Computed values

MoGeSi (C2/m, #12) / SevenNet-l3i5 (machine-learned potential) (remark: without LO-TO splitting) / highest zone-center phonon: 379 cm⁻¹
Ga₂SeTe₂ (Imm2, #44), (001) biaxial strain, ε = +1% / HSE06 / theoretical band gap: 1.90 eV; vs observed: unstrained Ga2SeTe2 (defect zincblende with ordered vacancy planes, F-43m): band gap = 1.22 eV (optical transmission and reflectance)
Nb₂Mo₃ (R3̄m, #166) / PBEsol (remark: without LO-TO splitting) / highest zone-center phonon: 247 cm⁻¹
MgAg₂SnTe₄ (I4̄, #82) / HSE06 / theoretical smallest direct gap: 1.129 eV
Ge₈SiC (Imm2, #44), (001) biaxial strain, ε = -1.2% / r²SCAN / lowest optical phonon at the zone centre (negative if imaginary): 65.60 cm⁻¹
AuAg₃ (P6₃/mmc, #194) / TASK / density of states within about 0.2 eV of the Fermi level: 0.254 states/eV per atom
PbHg2ZnTe4 (P3m1) / r²SCAN (remark: without LO-TO splitting) / highest zone-center phonon: 162 cm⁻¹
ordered Cd₀.₂Zn₀.₈Se₀.₈Te₀.₂ (Cm, #8) / PBEsol / formation energy: -0.58 eV per atom